## monoclinic Nb5Ta2 in C2/m, monoclinic
SevenNet-0 (machine-learned potential) results
remark: without LO-TO splitting
maximum zone-center phonon frequency (no LO-TO splitting): 142 cm^-1

## trigonal PdNiSrSi in P-3m1, trigonal
PET-OMat-S (machine-learned potential) results
remark: without LO-TO splitting
maximum zone-center phonon frequency (no LO-TO splitting): 325 cm^-1

## SiO2 in I41/amd, +0.5% uniaxial strain along [100]
r2SCAN meta-GGA results
remark: without LO-TO splitting
maximum zone-center phonon frequency (no LO-TO splitting): 1259 cm^-1
observed: unstrained SiO2 (P42/mnm): highest zone-centre phonon 966.2 cm⁻¹ (Raman)

## tetragonal CdPt6Sc in P4/mmm, tetragonal
HSE06 hybrid DFT results
remark: without LO-TO splitting
maximum zone-center phonon frequency (no LO-TO splitting): 251 cm^-1

## B2 FeRh in Pm-3m
GGA-PBEsol results
remark: without LO-TO splitting
maximum zone-center phonon frequency (no LO-TO splitting): 197 cm^-1

## tetragonal AgSb2PSe2 in I-4m2, tetragonal
PET-OMat-S (machine-learned potential) results
remark: doubtful: it relaxed to a cell whose proportions differ from the given one's by over 8%; without LO-TO splitting
maximum zone-center phonon frequency (no LO-TO splitting): 189 cm^-1

## rhombohedral GaNiRu2Sc4 in R-3m, rhombohedral
SevenNet-0 (machine-learned potential) results
remark: without LO-TO splitting
maximum zone-center phonon frequency (no LO-TO splitting): 211 cm^-1

## trigonal BiBaPO6 in P312, trigonal
SevenNet-0 (machine-learned potential) results
remark: without LO-TO splitting
maximum zone-center phonon frequency (no LO-TO splitting): 671 cm^-1

## tetragonal Ba5Sb2OS in P4/mmm, tetragonal
MACE-MPA-0 (machine-learned potential) results
remark: without LO-TO splitting
maximum zone-center phonon frequency (no LO-TO splitting): 243 cm^-1

## tetragonal Ga4Sc2Er in I4/mmm, tetragonal
MACE-MPA-0 (machine-learned potential) results
remark: without LO-TO splitting
maximum zone-center phonon frequency (no LO-TO splitting): 237 cm^-1

## tetragonal LiAgBa2Te2F2 in P-4m2, tetragonal
SevenNet-l3i5 (machine-learned potential) results
remark: without LO-TO splitting
maximum zone-center phonon frequency (no LO-TO splitting): 272 cm^-1

## hexagonal IrGa6TeSe in P-62c, hexagonal
PET-MAD-S 1.6 (machine-learned potential) results
remark: without LO-TO splitting
maximum zone-center phonon frequency (no LO-TO splitting): 211 cm^-1